Sc3Ni in Cmcm, no. 63
functional: r2SCAN meta-GGA
volume: 20.8 Å³/atom

Pb7SnS6Se2 in P2/m, +3% biaxial strain in the (100) plane
functional: r2SCAN meta-GGA
volume: 28.2 Å³/atom

ReW3O12 in Im-3m
functional: PBEsol+U
volume: 13.6 Å³/atom

TaN in P63mc
functional: TPSS
volume: 13.1 Å³/atom
experimental value: TaN (P6/mmm): volume 11.28 Å³/atom (diffraction)